UCu2P2 in P-3m1
functional: LDA
DOS near E_F (about ±0.2 eV): 1.040 states/eV per atom
spin polarization near the Fermi level: 97.53 %
max. atomic spin moment m_s: 1.696 Bohr magnetons
experiment: ordered moment 2 μB (for U)

(101̄0)-oriented MgYNi₂Si₂ surface in P3̄m1, #164, 17.4-Å-thick slab
functional: vdW-DF-cx
DOS near E_F (about ±0.2 eV): 0.582 states/eV per atom

HfTaSi in I4/mmm, (001) surface, 21.7 Å film
functional: PBEsol
DOS near E_F (about ±0.2 eV): 0.576 states/eV per atom

(110)-oriented VB surface in I4₁/amd, #141, 6.3-Å-thick slab
functional: r²SCAN
DOS near E_F (about ±0.2 eV): 0.481 states/eV per atom

Zr2MoGe2 in P4/mbm, (100) surface, 10.2 Å film
functional: HSE06
DOS near E_F (about ±0.2 eV): 0.652 states/eV per atom

Hf2Ga2Al in Fdd2, (100) surface, 4.7 Å film
functional: r²SCAN
DOS near E_F (about ±0.2 eV): 0.640 states/eV per atom

Co₂Ga₂Ge in P3̄m1, #164
functional: r²SCAN
DOS near E_F (about ±0.2 eV): 0.636 states/eV per atom

(001)-oriented V₄Pd₅ surface in I4/mmm, #139, 3.7-Å-thick slab
functional: r²SCAN
DOS near E_F (about ±0.2 eV): 1.108 states/eV per atom

MgZrZn₂ in P4/mmm, #123
functional: PBEsol
DOS near E_F (about ±0.2 eV): 0.518 states/eV per atom
Fermi velocity averaged over the Fermi surface: 5.122 10⁵ m/s
Voigt–Reuss–Hill shear modulus: 40.87 GPa
Hill Young's modulus E_H: 104.9 GPa
elastic stiffness coefficient c11: 110.1 GPa
elastic stiffness coefficient c12: 67.16 GPa

BaPtZn₃ in I4mm, #107
functional: PBEsol
DOS near E_F (about ±0.2 eV): 0.485 states/eV per atom

BaSnBi2, (001) film, about 9 Å thick (on the ordered crystal's own axes), with As for the outermost Bi
functional: HSE06
remark: doubtful: the cells may differ in a second way, such as a distortion that only some of them made, so their differences needn't come from the stated change
DOS near E_F (about ±0.2 eV): 0.487 states/eV per atom

Y3Pt2Ga4 in C2/m
functional: r²SCAN
DOS near E_F (about ±0.2 eV): 0.313 states/eV per atom

(110)-oriented CaScSe₂ surface in P4/mmm, #123, 14.0-Å-thick slab
functional: optPBE-vdW
DOS near E_F (about ±0.2 eV): 0.494 states/eV per atom

(101̄1)-oriented Rh₃Sn₄ surface in R3̄m, #166, 10.5-Å-thick slab
functional: SOGGA
DOS near E_F (about ±0.2 eV): 0.567 states/eV per atom

TaNb2 in I4/mmm, (001) surface, 9.8 Å film
functional: r²SCAN+SOC
DOS near E_F (about ±0.2 eV): 0.909 states/eV per atom

Sc4HfN4 in R-3m, (10-11) surface, 11.0 Å film
functional: HSE06
DOS near E_F (about ±0.2 eV): 0.320 states/eV per atom

SbSe₂ in P3̄m1, #164, nanosheet, thickness of 5 layers
functional: HSE06+D3(BJ)
DOS near E_F (about ±0.2 eV): 0.471 states/eV per atom

(112̄0)-oriented Mn₄AuC₂As surface in P6̄m2, #187, 4.4-Å-thick slab
functional: r²SCAN+rVV10
DOS near E_F (about ±0.2 eV): 0.371 states/eV per atom
spin polarization near the Fermi level: -22.65 %
max. atomic spin moment m_s: 3.243 Bohr magnetons

(110)-oriented TiNb₃ surface in Fm3̄m, #225, 18.4-Å-thick slab
functional: HSE06
remark: doubtful
DOS near E_F (about ±0.2 eV): 1.290 states/eV per atom

HfZr₂TiTe₈ in P2/m, #10, nanosheet, thickness of 2 layers
functional: vdW-DF-C09
remark: doubtful
DOS near E_F (about ±0.2 eV): 0.252 states/eV per atom

YTiIr₂Al in I4̄m2, #119
functional: r²SCAN+SOC
DOS near E_F (about ±0.2 eV): 0.651 states/eV per atom

(110)-oriented Ti₄TaRu₅ surface in P4/mmm, #123, 4.3-Å-thick slab
functional: HSE06
remark: doubtful
DOS near E_F (about ±0.2 eV): 0.474 states/eV per atom

Au2Ag3 in Immm
functional: v2-sregTM
DOS near E_F (about ±0.2 eV): 0.259 states/eV per atom

(112̄0)-oriented NiTe surface in R3m, #160, 5.2-Å-thick slab
functional: optB88-vdW
DOS near E_F (about ±0.2 eV): 0.779 states/eV per atom

CrFe₂Rh in I4/mmm, #139
functional: BLYP+SOC
remark: doubtful: the run may have ended in a false, metastable or unconverged electronic or spin state
DOS near E_F (about ±0.2 eV): 1.425 states/eV per atom
max. atomic spin moment m_s: 0.011 Bohr magnetons

(110)-oriented ScHfIr₂ surface in P4/mmm, #123, 8.8-Å-thick slab
functional: PBEsol
remark: doubtful
DOS near E_F (about ±0.2 eV): 0.602 states/eV per atom

(101̄0)-oriented HfPtAl surface in P6̄2m, #189, 6.1-Å-thick slab
functional: r²SCAN+SOC
DOS near E_F (about ±0.2 eV): 0.809 states/eV per atom

(101̄0)-oriented YIrBi surface in P6̄2m, #189, 13.1-Å-thick slab
functional: HSE06
DOS near E_F (about ±0.2 eV): 0.460 states/eV per atom

(010)-oriented YScNi₂Zn surface in Imm2, #44, 10.4-Å-thick slab
functional: LDA
DOS near E_F (about ±0.2 eV): 0.903 states/eV per atom

LaIrGe in P6₃/mmc, #194
functional: HSE06
DOS near E_F (about ±0.2 eV): 0.619 states/eV per atom

Ca5Au2 in C2/c, (001) surface, 11.4 Å film
functional: PBEsol
DOS near E_F (about ±0.2 eV): 0.795 states/eV per atom

(100)-oriented CeAgAs₂ surface in P4/nmm, #129, 4.0-Å-thick slab
functional: r²SCAN
DOS near E_F (about ±0.2 eV): 2.069 states/eV per atom
spin polarization near the Fermi level: 95.10 %
max. atomic spin moment m_s: 0.622 Bohr magnetons